{"compound": "cubic Cu4SnBi", "space_group": "F-43m", "method": "PET-MAD-S 1.6 (machine-learned potential)", "remark": "without LO-TO splitting", "top zone-centre optical mode [cm^-1]": 216}
{"compound": "triclinic CaAg2SiSeS3", "space_group": "P1", "method": "DFT-LDA", "remark": "doubtful: it relaxed to a cell whose proportions differ from the given one's by over 8%", "volume [Å^3/atom]": 20.5}
{"compound": "trigonal sulfur (S)", "space_group": "P3_221", "method": "DFT-LDA", "remark": "doubtful: it relaxed to a cell whose proportions differ from the given one's by over 8%; without LO-TO splitting", "top zone-centre optical mode [cm^-1]": 496, "measured": "S (orthorhombic (rhombic), Fddd): highest zone-centre phonon 473 cm⁻¹ (polycrystal, 300 K, Raman-active Ag internal mode, Raman scattering)"}
{"compound": "monoclinic Sn2Ge2S3Se", "space_group": "Cm", "system": "+1% (001) biaxial strain", "method": "PET-OMat-S (machine-learned potential)", "remark": "without LO-TO splitting", "top zone-centre optical mode [cm^-1]": 238}
{"compound": "trigonal LaSc2NC2", "space_group": "P-3m1", "method": "GGA-PBEsol", "volume [Å^3/atom]": 14.0}
{"compound": "hexagonal AgF2H", "space_group": "P6_3/mmc", "system": "under +4.5% shear between [1-100] and [0001]", "method": "HSE", "calculated Eg (direct) [eV]": 3.596}
{"compound": "orthorhombic InAlPAs", "space_group": "Pmm2", "system": "-1.5% axial strain in the [001] direction", "method": "GGA-PBEsol", "strain energy [meV per atom]": 0.983, "σ (uniaxial, tension positive) [GPa]": -0.857}
{"compound": "trigonal ZrW2Mo2C5", "space_group": "P3m1", "method": "MACE-MPA-0 (machine-learned potential)", "ΔHf [eV/atom]": -0.10}
{"compound": "HfSn2O6", "space_group": "R-3", "system": "at 2 GPa", "method": "HSE06+D3(BJ)", "calculated Eg (direct) [eV]": 4.234}
{"compound": "orthorhombic CBrN", "space_group": "Pmmn", "system": "under an applied pressure of 8 GPa", "method": "DD-RSH-CAM", "calculated bandgap energy [eV]": 6.47}
{"compound": "cubic Ba2GaNbO6", "space_group": "Fm-3m", "method": "HSE", "calculated bandgap energy [eV]": 4.91}
{"compound": "monoclinic HgSbO2I", "space_group": "P2_1/m", "method": "r2SCAN+rVV10", "ΔHf [eV/atom]": -0.97}
{"compound": "YGa2Cu3O6", "space_group": "C2/m", "method": "GGA-PBEsol", "remark": "doubtful: it relaxed to a cell whose proportions differ from the given one's by over 8%", "volume [Å^3/atom]": 12.2}
{"compound": "orthorhombic Cu2SnS2Te", "space_group": "Imm2", "system": "under an applied pressure of 12 GPa", "method": "PET-OMat-S (machine-learned potential)", "volume [Å^3/atom]": 19.9}
{"compound": "orthorhombic ordered Si0.5Ge0.25Sn0.25", "space_group": "Fmm2", "method": "r²SCAN", "remark": "doubtful: the gap is so narrow that the bands may be crossed or inverted", "calculated bandgap energy [eV]": 0.03}
{"compound": "tetragonal tin disulfide (SnS2)", "space_group": "I-42d", "method": "HSEsol", "calculated bandgap energy [eV]": 2.87, "measured": "SnS2 (P-3m1): band gap 2.2 eV (n-type)"}
{"compound": "cubic CaSn3Se4", "space_group": "Pm-3m", "method": "rVV10", "maximum zone-centre phonon frequency ω_max of the modelled cell [cm^-1]": 159.9}
{"compound": "triclinic Ga2Sb2TeS3Se2", "space_group": "P1", "method": "HISS", "calculated bandgap energy [eV]": 2.29}
{"compound": "HgO", "space_group": "P3221", "system": "+4.5% biaxial strain in the (11-20) plane", "method": "HSE06+D3(BJ)", "volume [Å^3/atom]": 17.3, "measured": "unstrained HgO (Imm2): volume 16.13 Å³/atom (diffraction)"}
{"compound": "tetragonal RbCdP", "space_group": "P4/nmm", "method": "GGA-PBEsol", "incompressibility [GPa]": 29}
{"compound": "orthorhombic AuC4N3", "space_group": "Ima2", "method": "HSE06+BSE", "electron–hole binding energy of the lowest direct excitonic state [eV]": 1.464, "E_opt (first bright exciton) [eV]": 3.333}
{"compound": "D019 Mn3Ge", "system": "+1.2% (11-20) biaxial strain", "method": "r²SCAN", "density of states N(E) averaged over approximately EF ± 0.2 eV [states/eV per atom]": 0.750, "spin polarization around the Fermi energy [%]": -34.02, "highest spin moment of any atom [Bohr magnetons]": 3.641, "strain energy [meV per atom]": 1.997, "average in-plane stress (tensile positive) [GPa]": 1.646, "measured": "unstrained Mn3Ge (hexagonal, breathing kagome, P63/mmc): ordered moment 2.2 μB (for Mn, 10 K, polarized neutron diffraction)"}
{"compound": "CrB-type yttrium monosilicide", "space_group": "Cmcm", "system": "-3% axial strain in the [010] direction", "method": "GGA-PBEsol", "lowest Γ-point phonon frequency excluding acoustic modes (imaginary reported as negative) [cm^-1]": 156.8}
{"compound": "cubic CdPb3Se4", "space_group": "Pm-3m", "method": "PET-OMat-S (machine-learned potential)", "volume [Å^3/atom]": 28.7}